Computed values

## Al3In3N2As4 (space group #156), at p = 1 GPa
optB88-vdW results
calculated band gap E_g: 0.0 eV

## Ga2TeSe, isolated sheet
GLLB-SC results
calculated band gap E_g: 2.2 eV

## Zn2Mg3O5 (space group #166)
HSE06 results
calculated band gap E_g: 4.7 eV

## InB3N2As2 (space group #25)
optB86b-vdW results
calculated band gap E_g: 0.0 eV

## AlB3N4 (space group #25), at p = 4.5 GPa
GLLB-SC results
calculated band gap E_g: 4.7 eV

## VSeO4 (space group #14), ↑↓↑↓ spin stacking of (010) planes
PBE0 results
calculated band gap E_g: 4.1 eV

## BAs (boron monoarsenide) (space group #187)
HSE06@PBE results
calculated band gap E_g: 0.9 eV
measured: BAs (zincblende, F-43m): band gap 1.82 eV

## SnNiRe2 (space group #40)
PBEsol results
calculated band gap E_g: 0.0 eV

## Ruddlesden–Popper Ti2Sr3O7
HSE06 results
calculated band gap E_g: 3.4 eV
measured: band gap 3.22 eV (powder, photoelectrochemical photocurrent spectrum)

## C (carbon) (space group #227)
HSE06@PBE results
calculated band gap E_g: 5.2 eV
measured: band gap 5.33 eV (diamond, 298 K)

## AlWTi (space group #187)
WC results
calculated band gap E_g: 0.0 eV

## Si2Sb2O (space group #139), using the Si2As2O cell parameters
PBE results
calculated band gap E_g: 0.0 eV

## MoWCo2O8 (space group #3)
PBE results
calculated band gap E_g: 0.0 eV

## VTiO4 (space group #7)
r²SCAN results
calculated band gap E_g: 0.0 eV

## anatase TiO2 (space group I41/amd)
SCAN results
calculated band gap E_g: 2.5 eV
measured: band gap 3.2 eV (anatase, bulk)

## SnFe4Ti2C (space group #123), (100) in-plane biaxial strain of -3.6%, no out-of-plane cell relaxation
r²SCAN results
calculated band gap E_g: 0.0 eV